Calculated properties

| formula | symmetry | case | method | remark | result | observed |
|---|---|---|---|---|---|---|
| RbAgSiF6 | P312 | - | PET-MAD-S 1.6 (machine-learned potential) | - | elastic modulus C44 11.75 GPa; νH 0.379; polycrystalline P-wave velocity 3.233 km s⁻¹; vt (polycrystal) 1.429 km s⁻¹; θD from elastic constants 185.9 K | - |
| Rh3CoGa2 | P-3m1 | - | PET-OMat-S (machine-learned potential) | - | elastic modulus C44 59.98 GPa; νH 0.341; polycrystalline P-wave velocity 5.132 km s⁻¹; vt (polycrystal) 2.524 km s⁻¹; θD from elastic constants 353.3 K | - |
| YPd2Al3 | P6/mmm | - | PET-OMat-S (machine-learned potential) | - | elastic modulus C44 60.72 GPa; νH 0.279; polycrystalline P-wave velocity 5.643 km s⁻¹; vt (polycrystal) 3.122 km s⁻¹; θD from elastic constants 397.2 K | - |
| RbBaSb | P63/mmc | - | GAM | - | elastic modulus C44 13.96 GPa; νH 0.256; polycrystalline P-wave velocity 2.676 km s⁻¹; vt (polycrystal) 1.533 km s⁻¹; θD from elastic constants 143.8 K | - |
| InGaSb | P63/mmc | - | SevenNet-l3i5 (machine-learned potential) | - | elastic modulus C44 3.01 GPa; maximum zone-centre phonon frequency ω_max of the modelled cell 95.22 cm-1; νH 0.469; polycrystalline P-wave velocity 2.603 km s⁻¹; vt (polycrystal) 0.634 km s⁻¹; θD from elastic constants 72.77 K | - |
| ordered Mg0.25Cd0.5Hg0.25Te | P3m1 | - | PET-MAD-S 1.6+D3(BJ) (machine-learned potential) | - | elastic modulus C44 10.82 GPa; νH 0.351; polycrystalline P-wave velocity 3.137 km s⁻¹; vt (polycrystal) 1.501 km s⁻¹; θD from elastic constants 154.7 K | - |
| BaIn2Se4 | I422 | - | MACE-MPA-0 (machine-learned potential) | - | elastic modulus C44 11.40 GPa; maximum zone-centre phonon frequency ω_max of the modelled cell 225.2 cm-1; νH 0.266; polycrystalline P-wave velocity 2.777 km s⁻¹; vt (polycrystal) 1.567 km s⁻¹; θD from elastic constants 162.1 K | - |
| MgYCo4 | F-43m | - | DFT (PBEsol) | - | elastic modulus C44 55.06 GPa; maximum local spin moment 1.301 μB; νH 0.356; polycrystalline P-wave velocity 5.293 km s⁻¹; vt (polycrystal) 2.502 km s⁻¹; θD from elastic constants 349.8 K | ordered moment = 1 μB (for Co, spontaneous magnetization per Co atom) |
| LiSr2CuSb2 | P-6m2 | - | PET-MAD-S 1.6 (machine-learned potential) | - | elastic modulus C44 30.18 GPa; νH 0.195; polycrystalline P-wave velocity 4.050 km s⁻¹; vt (polycrystal) 2.493 km s⁻¹; θD from elastic constants 273.1 K | - |
| Mg5ZnTe3Se3 | R3 | - | PET-OMat-S+D3(BJ) (machine-learned potential) | - | elastic modulus C44 11.87 GPa; maximum zone-centre phonon frequency ω_max of the modelled cell 298.6 cm-1; νH 0.359; polycrystalline P-wave velocity 3.955 km s⁻¹; vt (polycrystal) 1.856 km s⁻¹; θD from elastic constants 203.4 K | - |
| GaPSe4 | P-42c | - | PET-OMat-S+D3(BJ) (machine-learned potential) | doubtful: it relaxed to a cell whose proportions differ from the given one's by over 8% | elastic modulus C44 20.88 GPa; νH 0.240 | - |
| RbKZn2Bi2 | P-3m1 | - | PET-OMat-S (machine-learned potential) | - | elastic modulus C44 7.66 GPa; νH 0.215; polycrystalline P-wave velocity 2.675 km s⁻¹; vt (polycrystal) 1.612 km s⁻¹; θD from elastic constants 159.7 K | - |
| Al4P3As | P-4m2 | - | PET-OMat-S (machine-learned potential) | - | elastic modulus C44 57.75 GPa; νH 0.259; estimated Vickers hardness (empirical correlation) 6.797 GPa; polycrystalline P-wave velocity 7.212 km s⁻¹; vt (polycrystal) 4.113 km s⁻¹; θD from elastic constants 489.3 K | - |
| CaGeC | P4/nmm | - | MACE-MPA-0 (machine-learned potential) | - | elastic modulus C44 28.39 GPa; νH 0.275; polycrystalline P-wave velocity 4.476 km s⁻¹; vt (polycrystal) 2.492 km s⁻¹; θD from elastic constants 313.9 K | - |
| Na2HgSiTe4 | I-42m | - | MACE-MPA-0 (machine-learned potential) | - | elastic modulus C44 3.75 GPa; νH 0.381 | - |
| InGa5Sb6 | P31m | - | DFT (PBEsol) | - | elastic modulus C44 22.67 GPa; νH 0.263; estimated Vickers hardness (empirical correlation) 4.190 GPa; polycrystalline P-wave velocity 3.921 km s⁻¹; vt (polycrystal) 2.224 km s⁻¹; θD from elastic constants 238.4 K | - |
| MgLu2GeO6 | R-3 | - | PET-OMat-S (machine-learned potential) | - | elastic modulus C44 64.70 GPa; νH 0.234; polycrystalline P-wave velocity 5.304 km s⁻¹; vt (polycrystal) 3.127 km s⁻¹; θD from elastic constants 459.8 K | - |
| Al5P4As | I-4m2 | - | GFN1-xTB (tight binding) | - | elastic modulus C44 47.23 GPa; νH 0.277; estimated Vickers hardness (empirical correlation) 5.460 GPa; polycrystalline P-wave velocity 6.743 km s⁻¹; vt (polycrystal) 3.743 km s⁻¹; θD from elastic constants 446.6 K | - |
| Ti3Mo2Ni | P4/mmm | - | PET-OMat-S (machine-learned potential) | - | elastic modulus C44 9.30 GPa; νH 0.435; polycrystalline P-wave velocity 5.090 km s⁻¹; vt (polycrystal) 1.720 km s⁻¹; θD from elastic constants 235.6 K | - |
| ordered Cd0.2Hg0.4Zn0.4O | R3m | - | SevenNet-0 (machine-learned potential) | - | elastic modulus C44 13.83 GPa; νH 0.409; polycrystalline P-wave velocity 4.019 km s⁻¹; vt (polycrystal) 1.576 km s⁻¹; θD from elastic constants 213.2 K | - |
| CuMgAs | P63mc | - | HSEsol | - | elastic modulus C44 11.48 GPa; νH 0.302 | - |
| NbW3CN3 | P3m1 | - | PET-OMat-S (machine-learned potential) | - | elastic modulus C44 114.8 GPa; νH 0.295; polycrystalline P-wave velocity 6.422 km s⁻¹; vt (polycrystal) 3.462 km s⁻¹; θD from elastic constants 523.0 K | - |
| ordered Zn0.2Hg0.8Se | I-4 | - | DFT (PBEsol) | - | elastic modulus C44 24.68 GPa; νH 0.361; polycrystalline P-wave velocity 3.147 km s⁻¹; vt (polycrystal) 1.469 km s⁻¹; θD from elastic constants 163.4 K | - |
| GaAsO3 | R3m | - | DFT (PBEsol) | - | elastic modulus C44 8.67 GPa; G_Hill 21.01 GPa; VRH-averaged elastic modulus E 58.68 GPa; νH 0.396; polycrystalline P-wave velocity 4.897 km s⁻¹; vt (polycrystal) 2.029 km s⁻¹ | - |
| LuTiAl6 | P4/mmm | - | MACE-MPA-0 (machine-learned potential) | - | elastic modulus C44 77.26 GPa; νH 0.233; polycrystalline P-wave velocity 6.168 km s⁻¹; vt (polycrystal) 3.639 km s⁻¹; θD from elastic constants 467.1 K | - |
| CrFe4Ni | F-43m | - | DFT (PBEsol) | doubtful | elastic modulus C44 137.4 GPa; maximum local spin moment 1.968 μB; νH 0.239; polycrystalline P-wave velocity 6.517 km s⁻¹; vt (polycrystal) 3.815 km s⁻¹; θD from elastic constants 564.4 K | - |
| CaFe2SiP | I4mm | - | MACE-MPA-0 (machine-learned potential) | - | elastic modulus C44 89.55 GPa; νH 0.217; polycrystalline P-wave velocity 6.787 km s⁻¹; vt (polycrystal) 4.082 km s⁻¹; θD from elastic constants 546.8 K | - |
| Al2AgCu5 | P4/mmm | - | PET-OMat-S (machine-learned potential) | - | elastic modulus C44 77.64 GPa; νH 0.380; polycrystalline P-wave velocity 4.663 km s⁻¹; vt (polycrystal) 2.052 km s⁻¹; θD from elastic constants 291.9 K | - |
| CuNiIn3 | P3m1 | - | PET-OMat-S (machine-learned potential) | - | elastic modulus C44 34.27 GPa; νH 0.316; polycrystalline P-wave velocity 3.787 km s⁻¹; vt (polycrystal) 1.965 km s⁻¹; θD from elastic constants 245.7 K | - |
| LuZn | Pm-3m | on the lattice of ScZn | DFT (PBEsol) | - | elastic modulus C44 77.84 GPa; νH 0.314; polycrystalline P-wave velocity 4.065 km s⁻¹; vt (polycrystal) 2.117 km s⁻¹; θD from elastic constants 269.0 K | - |
| SrIrGe2 | R-3m | - | PET-OMAD-S (machine-learned potential) | - | elastic modulus C44 40.53 GPa; νH 0.340; polycrystalline P-wave velocity 3.701 km s⁻¹; vt (polycrystal) 1.824 km s⁻¹; θD from elastic constants 222.1 K | - |
| ordered Sn0.8Ge0.2S0.8Se1.2 | P3m1 | - | PET-OMAD-S+D3(BJ) (machine-learned potential) | doubtful: it relaxed to a cell whose proportions differ from the given one's by over 8% | elastic modulus C44 15.10 GPa; νH 0.291 | - |